Calculated properties

We ran HSE06@PBE on GeBi₂Sb₂Te₇ [No. 164] (remark: doubtful: the step to a band edge, which was taken from another method's bands, may not hold here) and found that its calculated energy band gap is 0.4 eV.
When antiperovskite tetracobalt nitride (+2.4% uniaxial strain along [111]) is calculated with DFT-LDA, the calculated energy band gap is 0.0 eV.
We ran HSE06 hybrid DFT on SnSi₃ [No. 115] (+1% biaxial strain in the (110) plane) and found that its calculated energy band gap is 0.7 eV.
We ran DFT (PBE) on Ag [Fm-3m] (at 5 GPa) and found that its calculated energy band gap is 0.0 eV. In experiments on Ag (Fm-3m) at ambient pressure, the band gap is 0 eV (a metal, no gap).
When cubic germanium telluride is calculated with PBE0, the calculated energy band gap is 1.1 eV. When GeTe (amorphous) is measured, the optical gap is 0.5 eV (300 K, photon energy where absorption coefficient is 100 cm-1, optical absorption).
We ran DFT-LDA on Nb₄KO₅F [No. 123] (+3.6% shear strain between [100] and [001]) and found that its calculated energy band gap is 0.0 eV.
We ran DFT-LDA on CoS (cobalt(II) sulfide) [No. 194] (at 7.5 GPa) and found that its calculated energy band gap is 0.0 eV.
We ran DFT (PBE) on WHfN [No. 157] (+2.4% biaxial strain in the (11-20) plane) and found that its calculated energy band gap is 0.0 eV.
When AlGa₃In₂N₆ [No. 8] (-1.5% biaxial strain in the (001) plane) is calculated with HSE06@PBE, the calculated energy band gap is 2.2 eV.
When MoSSe [No. 186] (+2.4% biaxial strain in the (0001) plane, other dimensions held) is calculated with GW (G0W0 from PBE) (remark: doubtful), the calculated energy band gap is 1.1 eV. Measurements on MoSSe (P3m1) find a band gap of 1.96 eV (film, 1 layer, 13 K, scanning tunnelling spectroscopy).
When Zr₂BiKO₆ [No. 123] is calculated with HSE06@PBE, the calculated energy band gap is 3.4 eV.
When O3-nickel dioxide (started as R-3m) is calculated with vdW-DF2, the calculated energy band gap is 0.8 eV.
When ψ-In₂Au₃ (+2.4% biaxial strain in the (0001) plane) is calculated with DFT (PBE), the calculated energy band gap is 0.0 eV.
When Ga₂B₂N₃P [No. 8] is calculated with HSE06@PBE, the calculated energy band gap is 2.0 eV.
When 4H-silicon carbide (+1.2% shear strain between [11-20] and [1-100]) is calculated with HSE06@PBE, the calculated energy band gap is 3.1 eV. Measurements on unstrained SiC (4H, P63mc) find a band gap of 3.1 eV (298 K).
We ran GLLB-SC on Al₃GaO₆ [No. 148] and found that its calculated energy band gap is 7.7 eV. Experimentally, Al3GaO6 (alloy, R-3c) has a band gap of 7.88 eV (film, XPS energy-loss onset).
When tetragonal BaTiO3 [P4mm] is calculated with GW (G0W0 from PBE), the calculated energy band gap is 3.3 eV. Experiment gives it a band gap of 3.2 eV (tetragonal).
We ran GW (G0W0 from PBE) on SnSiO₄ [No. 65] (+5.4% shear strain between [100] and [001]) and found that its calculated energy band gap is 3.7 eV.
When NbHf₂VO₈ [No. 35] is calculated with HSE06 hybrid DFT, the calculated energy band gap is 2.5 eV.
When Te₂As₂S [No. 12] (+2.4% biaxial strain in the (100) plane) is calculated with PBE0@PBE (remark: doubtful: the step to a band edge, which was taken from another method's bands, may not hold here), the calculated energy band gap is 1.0 eV.
When HYO₂ [No. 31] is calculated with HSE06@PBE, the calculated energy band gap is 6.4 eV.
We ran optB88-vdW on Al4P3As [Amm2] (on the lattice of Ga4P3As) and found that its calculated energy band gap is 1.5 eV.
When Nb₂LaAgO₇ [No. 119] (at 2.5 GPa) is calculated with HSE06+D3(BJ)-ATM, the calculated energy band gap is 2.2 eV.
When MgZnSi2N4 [P21] (-1.5% uniaxial strain along [001]) is calculated with DFT (PBE), the calculated energy band gap is 3.6 eV.